Compound, Space group, System, measured, Functional, Result
trigonal CdSnS, No. 156, "(0001)-plane biaxial strain: +2.4%, cell clamped out of plane", -, PBEsol, DOS near EF (about ±0.2 eV) 0.327 states/eV per atom; mean Fermi velocity ⟨vF⟩ 7.145 10⁵ m/s; elastic strain energy 7.361 meV atom⁻¹; average in-plane stress (σxx + σyy)/2 (tensile > 0) 2.136 GPa
orthorhombic LuScSi2, No. 38, -, -, PBEsol, bulk modulus B0 105 GPa
trigonal Pb2H3Br, No. 164, -, -, LDA, DOS near EF (about ±0.2 eV) 0.070 states/eV per atom
beta-barium borate, -, "ε_[0001] = +2%, uniaxial", "unstrained BaB2O4 (β, R3c): static permittivity = 8.1 (single crystal, along c, unclamped)", PBEsol, static εr 8.4
KCd2InS4, I-42m, -, -, PBEsol, ΔEf -0.71 eV per atom
tetragonal Ca5Cd4Al, No. 123, -, -, LDA, calculated bandgap energy 0.00 eV
tetragonal CaCuTe2, No. 123, -, -, WC, DOS near EF (about ±0.2 eV) 0.568 states/eV per atom; mean Fermi velocity ⟨vF⟩ 4.696 10⁵ m/s
tetragonal CsNa2SbSe4, No. 121, "ε_[100] = +1.6%, uniaxial", -, PBEsol, mean atomic volume 33.1 Å^3/atom
tetragonal SrCuMnGe2, No. 119, -, -, HSEsol, calculated bandgap energy 0.00 eV
MgHg3S2TeSe, Pm, -, -, PET-OMat-S (machine-learned potential), bulk modulus B0 42 GPa
NiPdZn10, Imm2, +0.75% uniaxial strain along [010], -, HSE06, mean atomic volume 14.1 Å^3/atom
Zr2Nb2Ge3, C2/m, -, -, r²SCAN, DOS near EF (about ±0.2 eV) 0.406 states/eV per atom
cubic Ba2GdSbO6, No. 225, -, band gap = 4.46 eV (UV-Vis reflectance), LC-ωPBE, calculated bandgap energy 11.22 eV
rhombohedral Pb3SnMgTe5, No. 160, "ε_[11-20] = -1%, uniaxial", -, HSE06, calculated lowest direct band-gap energy E_dir 0.987 eV
WIr2, C2/m, -, -, r²SCAN, ΘD (elastic) 392.9 K
hexagonal SrAgAs, No. 187, -, -, r²SCAN, bulk modulus B0 55 GPa